Simulation summary

## AlGaScN3 [Imm2], neutral gallium-site vacancy, 30-atom cell, from the pure elements
PBE results
E_form: 4.7 eV

## rhombohedral Al4C3 [R-3m], neutral Al vacancy (site 1 of 2), 28-atom cell
PBE+D3 results
theoretical widest gap in the density of states around E_F: 0.438 eV
theoretical energy of the lowest unoccupied state relative to the highest occupied state: 0.000 eV
measured: undoped Al4C3 (R-3m): band gap 2.3 eV (single crystal, optical absorption)

## Al6P3As2Sb [C2]
HSE06@PBE results
theoretical widest gap in the density of states around E_F: 1.596 eV
theoretical energy of the lowest unoccupied state relative to the highest occupied state: 1.596 eV

## SiGe3N4O2 [P1]
PBE results
formation energy from the elements: -0.7 eV per atom

## WNbS2Te2 [P-6m2], substitutional indium impurity at the tungsten site, 1 in 4
r²SCAN+rVV10 results
D(E) averaged from about 0.4 eV below to about 0.4 eV above E_F: 0.641 states/eV per atom

## Zr3HfSe2S6 [C2]
r2SCAN results
remark: doubtful: the cell and its end members may not have kept one structure
ΔH_mix relative to HfZr3S8 (C222) and HfZr3Se8 (C222): 12.81 meV per atom

## (001) Ni surface [Fm-3m], 3.5 Å film
vdW-DF-cx results
D(E) averaged from about 0.2 eV below to about 0.2 eV above E_F: 1.804 states/eV per atom
DOS spin polarization near E_F: -78.64 %
maximum local spin moment: 0.716 μ_B

## As4P3I3 [Cm]
r²SCAN+D4 results
remark: doubtful: it includes the strain energy of another functional's geometry
formation energy from the elements: 0.2 eV per atom

## CoCu5 [P2/m], (001) surface, 6.2 Å film
r2SCAN results
remark: doubtful: it includes the strain energy of another functional's geometry
γ_surf: 1.6 J/m^2

## SiH [P-3m1], sheet, 2 layers
r²SCAN+rVV10 results
valence band maximum below the vacuum level: 5.3 eV

## NbTaTiC3 [I4mm], neutral carbon-site vacancy (next to 1 Nb, 1 Ta and 4 Ti), 30-atom cell, from the pure elements
LDA results
E_form: 0.6 eV

## PbCl2-type BaCl2
PET-MAD-S 1.6 (machine-learned potential) results
volume per atom: 30 Å^3/atom
measured: volume 29.24 Å³/atom (diffraction)

## ScB2, (11-20) film, about 11 Å thick, with Al for the outermost Sc
PBEsol results
mean nearest-neighbor separation: 1.979 Å
z_max − z_min of the atomic positions: 9.122 Å
substituent–host nearest-neighbor distance in the film: 2.427 Å

## (11-20) CuPt-ordered Ga2PAs surface, 3.9 Å film
LDA results
remark: doubtful: it includes the strain energy of another functional's geometry
γ_surf: 0.7 J/m^2

## SnSi5C6 [P3m1], substitutional nitrogen impurity at the carbon site (site 1 of 6), 1 in 18
PBE results
substitution energy: 0.1 eV

## rhombohedral GeTe, substitutional gold impurity at the germanium site, under -1.5% of biaxial strain in the (0001) plane, 1 in 16
PET-OMAD-S (machine-learned potential) results
substitution energy: 0.3 eV

## (010) TiHfSi2 surface [P2_1/m], 9.3 Å film
LDA results
remark: doubtful: it includes the strain energy of another functional's geometry
γ_surf: 2.2 J/m^2

## AlB3N3P [Cm], (010) surface, 5.6 Å film
vdW-DF-C09 results
remark: doubtful: it includes the strain energy of another functional's geometry
γ_surf: 1.4 J/m^2

## Cd3ZnTe4 [P-43m]
vdW-DF-cx results
remark: doubtful: it includes the strain energy of another functional's geometry
ΔH_mix relative to ZnTe (R3m) and CdTe (R3m): 6.798 meV per atom

## MoWN2 [P-6m2]
r2SCAN results
unit-cell parameter a: 2.864 Å
unit-cell parameter c: 5.749 Å

## NbTiSi4 [Amm2], neutral silicon-site vacancy (site 2 of 4), 30-atom cell
PBEsol results
D(E) averaged from about 0.4 eV below to about 0.4 eV above E_F: 0.323 states/eV per atom

## BiSbTe3, neutral antimony-site vacancy in a sheet, 20-atom cell, from the pure elements
r2SCAN results
remark: doubtful: it includes the strain energy of another functional's geometry
E_form: 1.8 eV

## SnGeSeTe [R3m], (11-20) surface, 6.3 Å film
PBEsol results
theoretical VBM–CBM gap: 0.3 eV

## Ge3Si3N8 [R-3m], neutral Si vacancy (4-fold site), 28-atom cell
LDA results
remark: doubtful
net spin magnetization integrated over the cell: 0.005 μ_B
maximum local spin moment: 0.001 μ_B